Computed values

When Pd2YSi2 (space group I4/mmm) is calculated with r²SCAN, the EFG tensor eigenvalue V_zz for Y is -0.02 ×10²¹ V/m², the EFG tensor eigenvalue V_zz for Si is 0.68 ×10²¹ V/m² and the silicon electric field gradient (EFG) asymmetry parameter is 0.00. We ran r2SCAN+rVV10 on PuK2Cl4F2 (space group C2/m) and found that its saturation magnetic polarisation J_s is 0.21 T. When Al4Cu3PtCa2 (space group P-4m2) is calculated with r²SCAN, the electronic density of states N(E_F) with SO coupling is 0.44 per eV per atom and the E_coh with spin-orbit coupling is 4.00 eV atom⁻¹. When ZrNb4Ru5 (space group P4/mmm) is calculated with r²SCAN, the volume is 16.1 A^3/atom. We ran r2SCAN+rVV10 shifted to the HSE06 gap on NiS6F2 (space group C2/m) and found that its calculated absorption edge offset above E_g is 0.29 eV, its threshold energy for direct absorption of 10 per micrometer is 3.60 eV, its 589 nm absorption coefficient due to k-conserving transitions is 0.00 per μm and its ideal solar cell efficiency for a 0.5 μm thick absorber with direct absorption only is 7.6 %. We ran r²SCAN on Ag4MgF6 (space group P4/mnc) and found that its calculated electronic band gap is 1.26 eV. We ran r2SCAN+rVV10 on BiYSe3 (space group P21/m) and found that its average QTAIM charge of Y is 1.96 e, its average QTAIM charge of Bi is 1.16 e and its average QTAIM charge of Se is -1.04 e. When LaCo2Zn9 (space group I41/amd) is calculated with r²SCAN, the 3d-projected electron count per Zn site in the occupied bands is 10 and the band center ε_3d − E_F of occupied Zn states is -7.47 eV. We ran r²SCAN on Ba2Pt4Zn3Sn (space group P-4m2) and found that its interband ε_2 at 0.5 eV is 51, its interband ε_2 at 0.75 eV is 26, its interband ε_2 at 1 eV is 25, its interband ε_2 at 1.25 eV is 28, its interband ε_2 at 1.5 eV is 28 and its interband ε_2 at 2 eV is 15. When Ce2BaSi2S8 (space group Cc) is calculated with HSE, the calculated electronic band gap is 3.76 eV. We ran r2SCAN shifted to the HSE06 gap on CdMg4S5 (space group P3m1) and found that its refractive index for 589 nm light polarised normal to the c axis is 2.08 and its refractive index along the c axis at 589 nm is 2.10. When BeAs2 (space group P21/c) is calculated with r²SCAN, the average volume of beryllium atoms by Bader partitioning is 2.7 Å³ and the average volume of arsenic atoms by Bader partitioning is 27.6 Å³. When AlPdAu2 (space group P4/mmm) is calculated with r²SCAN, the worst-axis ρ_0λ is 10.8 ×10⁻¹⁶ Ω m². We ran r²SCAN on Al3AuPdNiHf3 (space group P-6) and found that its worst-axis ρ_0λ is 219 ×10⁻¹⁶ Ω m². When C10H16ClNO4 (space group P21/m) is calculated with r2SCAN+rVV10, the formation energy from the elements is -0.17 eV atom⁻¹. We ran HSE on OsNiRb2O6 (space group P-3m1) and found that its calculated minimum direct band gap is 1.91 eV and its calculated band gap with SOC is 1.84 eV. We ran r²SCAN on SnGa3Ru4 (space group P4/mmm) and found that its average volume of ruthenium atoms by Bader partitioning is 16.6 Å³, its average volume of gallium atoms by Bader partitioning is 11.2 Å³ and its average volume of tin atoms by Bader partitioning is 14.0 Å³. We ran r²SCAN on Au4Ag4Ca (space group I4/mmm) and found that its volume is 18.4 A^3/atom. We ran r2SCAN+U on LiFe5O8 (space group P4332) and found that its 3d-projected electron count per Fe site in the occupied bands is 5.7, its centroid of the occupied Fe 3d PDOS (E_VBM = 0) is -5.62 eV, its 2p-projected electron count per O site in the occupied bands is 5.2 and its centroid of the occupied O 2p PDOS (E_VBM = 0) is -3.06 eV. We ran r²SCAN on NiMnTa (space group Imma) and found that its volume is 13.4 A^3/atom. When Al2Ni (space group I4/mmm) is calculated with r²SCAN, the CIE L* is 75, the colour parameter a* is 1, the b* (CIELAB color) is 15 and the CIELAB chroma is 15. We ran r²SCAN on InNb4C3 (space group P63/mmc) (remark: metallic, and in good metals electrons carry most of the heat) and found that its B/G ratio is 1.54, its longitudinal sound velocity is 7.12 km s⁻¹, its S-wave velocity V_S is 4.20 km s⁻¹, its average sound speed v_avg is 4.65 km s⁻¹, its Θ_D is 582 K and its amorphous limit of the lattice thermal conductivity is 1.5 W/(m K). When SiNCl (space group Pca21) is calculated with r2SCAN+rVV10, the B/G ratio is 1.28, the longitudinal sound velocity is 5.64 km s⁻¹, the S-wave velocity V_S is 3.49 km s⁻¹, the average sound speed v_avg is 3.85 km s⁻¹, the Θ_D is 443 K and the amorphous limit of the lattice thermal conductivity is 1.0 W/(m K). We ran r²SCAN on LiCeZrS4 (space group Imma) and found that its net magnetic moment μ is 0.14 Bohr magnetons per atom. When Ruddlesden-Popper Ba2PbO4 (space group I4/mmm) is calculated with HSE, the calculated electronic band gap is 2.43 eV. Experiment gives it an optical gap of 1.45 eV (from a Tauc plot, at an unstated temperature, by diffuse reflectance, on a powder). We ran r²SCAN on Pt3Tm (space group Pm-3m) (remark: metallic, and in good metals electrons carry most of the heat) and found that its B/G ratio is 2.37, its longitudinal sound velocity is 4.07 km s⁻¹, its S-wave velocity V_S is 2.12 km s⁻¹, its average sound speed v_avg is 2.37 km s⁻¹, its Θ_D is 276 K and its amorphous limit of the lattice thermal conductivity is 0.71 W/(m K). We ran r2SCAN+rVV10 on C15H12ClNO2 (space group C2) and found that its formation energy relative to the convex hull is 248 meV/atom, its cohesive energy is 5.15 eV atom⁻¹ and its mass density is 1.46 g/cc. We ran r²SCAN on NaCuPu2O8 (space group P-1) and found that its volume is 12.7 A^3/atom. We ran r²SCAN on CuRh2La4 (space group Cm) and found that its average volume of lanthanum atoms by Bader partitioning is 26.9 Å³, its average volume of rhodium atoms by Bader partitioning is 29.0 Å³ and its average volume of copper atoms by Bader partitioning is 27.1 Å³. We ran r2SCAN+U on NiKRb2F6 (space group I4/mmm) and found that its average QTAIM charge of Rb is 0.91 e, its average QTAIM charge of K is 0.89 e, its average QTAIM charge of Ni is 1.74 e and its average QTAIM charge of F is -0.74 e. We ran r2SCAN+rVV10 on TiLi2K2Se4 (space group I-42m) and found that its calculated minimum direct band gap is 2.69 eV. When Cu2CsAtCl2 (space group P21/m) is calculated with r2SCAN+rVV10, the EFG tensor eigenvalue V_zz for Cs is 2.39 ×10²¹ V/m², the cesium electric field gradient (EFG) asymmetry parameter is 0.52, the Cs quadrupolar coupling magnitude is 0.199 MHz, the highest pure quadrupole resonance frequency of cesium is 0.041 MHz, the EFG tensor eigenvalue V_zz for Cu is 2.88 ×10²¹ V/m² and the copper electric field gradient (EFG) asymmetry parameter is 0.50.